Computed values

Formula	Symmetry	Case	expt.	Functional	Remark	Calculated band gap E$_{g}$ [eV]
ordered PbHf$_{0.5}$Zr$_{0.5}$O$_{3}$	No. 8	-	-	HSE06	-	3.69
Ba6RhAu3	P21/c	-	-	r²SCAN	-	0.00
strontium tungsten oxide SrW$_{2}$O$_{6}$	No. 12	-	-	r2SCAN+U	-	1.92
chalcopyrite MgSnAs2	I-42d	-	-	DD-r2SCANH with spin-orbit coupling	-	1.41
erbium tungsten boride ErWB$_{4}$	No. 55	-	-	r²SCAN	4f levels left out	0.28
AgGe$_{2}$Sb$_{3}$	No. 9	-	-	r2SCAN+rVV10	-	0.00
SrIn2As2	P63/mmc	-	-	HSE06	-	0.20
thallium copper gallium oxide TlCu$_{7}$Ga$_{8}$O$_{16}$	No. 1	-	-	HSE06	-	2.17
In$_{2}$TeS$_{2}$	No. 160	-	-	HSE06	-	1.48
SnP$_{2}$S$_{6}$	No. 146	-	band gap = 2.3 eV (layered rhombohedral R3, single crystal, UV-Vis-NIR transmission)	HSE06+D3	-	2.30
B1 lithium hydride	-	-	-	r²SCAN	-	3.63
hafnium gold nitride (Hf3AuN)	Pm-3m	-	-	r²SCAN	-	0.00
thulium gallium sulfide TmGaS$_{3}$	No. 40	-	-	HSE06	4f levels left out	2.94
Ta$_{2}$As$_{4}$O$_{11}$	No. 2	-	-	HSE06	-	4.45
scandium iridium silicide ScIrSi$_{2}$	No. 62	-	-	r²SCAN	-	0.00
Nb$_{8}$SnCo$_{8}$Sr$_{15}$O$_{48}$	No. 5	-	-	r2SCAN+U	-	1.91
orthorhombic perovskite cesium calcium iodide	-	-	-	HSE06	-	4.60
SiSe2	I-42d	-	SiSe2 (phase not stated): band gap = 2.4 eV	r2SCAN+rVV10	-	2.75
gadolinium yttrium oxide Gd$_{3}$Y$_{5}$O$_{12}$	No. 1	-	-	HSE06	-	5.40
In$_{7}$LuSi$_{8}$O$_{28}$	No. 5	no spin	-	r2SCANh	-	4.73
lanthanum diphosphide (LaP$_{2}$)	No. 9	-	-	HSE06	-	1.02
RhIn$_{8}$Bi$_{8}$Sr$_{7}$Ba$_{8}$O$_{48}$	No. 1	-	-	B3LYP	-	0.00
silver tin selenide Ag$_{4}$SnSe$_{5}$	No. 1	-	-	r2SCANh	-	1.43
AgAsTeO$_{6}$	No. 163	-	-	HSE06	-	2.11